DFT results

crystal & space group & case & theory & remark & result & experiment \\
\hline
Br$_{2}$Cl$_{3}$F$_{3}$ & Cm & +0.75% equibiaxial strain in (001) & PBE+D3(BJ) & doubtful & CBM effective mass 1.66 m0 & - \\
matlockite (PbFCl) & - & - & DFT-r2SCAN & - & melting point 820.5 K & melting point = 608 °C (single crystal) \\
Sc$_{2}$YN$_{3}$ & I4/mmm & - & WC & - & cell volume per atom 12.4 Å³ per atom & - \\
YFeO$_{3}$ & Pm$\bar{3}$m & - & PBE+U & doubtful & cell volume per atom 11.8 Å³ per atom & YFeO3 (Pnma): volume = 11.19 Å³/atom (diffraction) \\